Simulation summary

crystal & symmetry & case & theory & volume [Å³/atom] & experiment \\
\hline
Zn₂La & P6/mmm, hexagonal & 2 GPa & DFT (PBEsol) & 20.8 & Zn2La (Imma) at ambient pressure: volume 23.00 Å³/atom (diffraction) \\
CuAuLi₄Sb₂ & R3m, rhombohedral & biaxially strained by +2% in the (0001) plane & PET-OMat-S (machine-learned potential) & 17.5 & - \\
GeC₅Si₂ & Cm, monoclinic & +2% axial strain in the [100] direction & MACE-MPA-0 (machine-learned potential) & 9.8 & - \\
ordered Cd₀.₅Zn₀.₅O & R3̄m, rhombohedral & - & r2SCAN meta-GGA & 11.3 & - \\
CuAl₂ & C2/m, monoclinic & - & r2SCAN meta-GGA & 14.1 & CuAl2 (I4/mcm): volume 14.96 Å³/atom (diffraction) \\
hexagonal close-packed Mg & - & - & EAM (force field) & 23.1 & volume 23.24 Å³/atom (diffraction) \\
W₂Nb & Fmmm, orthorhombic & - & rev-vdW-DF2 & 16.5 & - \\
LiNaSb₂F₁₂ & R3̄m, rhombohedral & biaxially strained by +0.8% in the (101̄0) plane & DFT (PBE) & 17.4 & - \\
Sc5Al2N7 & C2/m & - & SevenNet-l3i5 (machine-learned potential) & 10.8 & - \\
Nb₅CN₄ & R3̄m, rhombohedral & - & DFT (PBEsol) & 10.7 & - \\
ZrCl₄ & P2/c, monoclinic & - & rev-vdW-DF2 & 27.2 & volume 27.82 Å³/atom (diffraction) \\
ilmenite-type SnMnO₃ & - & 6 GPa & rigid-ion Morse (force field) & 11.7 & SnMnO3 (R-3) at ambient pressure: volume 12.02 Å³/atom (diffraction) \\
TaWCSi & R3m & - & DFT-LDA & 13.1 & - \\
Pt & Fm3̄m, cubic & - & DFT (PBE) & 15.6 & volume 15.09 Å³/atom (diffraction) \\
wurtzite InAs & - & - & PBE+D3 & 28.7 & InAs (F-43m): volume 27.79 Å³/atom (diffraction) \\
In₃AsSb₂ & I4̄m2, tetragonal & biaxially strained by +0.75% in the (100) plane & MACE-MPA-0 (machine-learned potential) & 34.2 & - \\
Sn₃ZrSe₈ & R3̄m, rhombohedral & - & DFT (PBEsol) & 26.2 & - \\
ordered Cd₀.₇₅Zn₀.₂₅Se & P3m1, trigonal & +4.5% axial strain in the [112̄0] direction & Stillinger-Weber (force field) & 26.9 & - \\
VWSi & I4mm, tetragonal & - & PET-OMat-S (machine-learned potential) & 14.1 & - \\
VTaSe₅ & Cmmm, orthorhombic & - & r2SCAN meta-GGA & 36.9 & - \\
ordered Cd₀.₈Hg₀.₂Te & I4̄, tetragonal & biaxially strained by +2% in the (001) plane & PET-OMAD-S+D3(BJ) (machine-learned potential) & 33.3 & - \\
Cd₂Cs₂Cl₃Br₃ & P6̄m2, hexagonal & biaxially strained by +1% in the (101̄0) plane & PET-OMAD-S (machine-learned potential) & 32.4 & - \\
NiIn4 & Ccce & +1% biaxial strain in the (001) plane & DFT (PBE) & 24.1 & - \\
TiC₂ & P6/mmm, hexagonal & - & SCAN & 7.9 & - \\
SnSSe & C2/m & - & SevenNet-l3i5+D3(BJ) (machine-learned potential) & 24.4 & - \\
ZrSiTe & P4/nmm, tetragonal & - & PBE+D3(BJ) & 20.5 & volume 21.58 Å³/atom (diffraction) \\
antiperovskite PbCa₃O & Pm3̄m, cubic & - & PET-OMAD-S (machine-learned potential) & 22.1 & volume 22.77 Å³/atom (diffraction) \\
Sn₂HfPb₃O₉ & Cmmm, orthorhombic & 6 GPa & DFT (PBEsol) & 13.2 & - \\
SnCaSe₂ & R3̄m, rhombohedral & biaxially strained by +2.25% in the (112̄0) plane & DFT (PBE) & 28.5 & - \\
Nb₂TaAsO₁₀ & P4̄, tetragonal & - & DFT (PBEsol) & 13.2 & - \\
PtSnS₂Se₂ & P3m1, trigonal & +2.4% axial strain in the [11̄00] direction & PBE+D3(BJ) & 22.0 & - \\
wurtzite InP & P63mc & - & r2SCAN meta-GGA & 25.7 & InP (F-43m): volume 25.41 Å³/atom (diffraction) \\